First-principles data

formula, symmetry, case, theory, mean electron effective mass [m_e], measured
CdGa2S4, Fd-3m, +2.4% uniaxial strain along [001], r2SCAN meta-GGA, 0.46, "unstrained CdGa2S4 (I-4): electron mass 0.19 m_e (single crystal, in the basal plane, 10 K, analysis of measured exciton spectra)"
ordered GeS0.5Te0.5, Cm, "+2% biaxial strain in the (001) plane, other dimensions held", r2SCAN meta-GGA, 0.25, -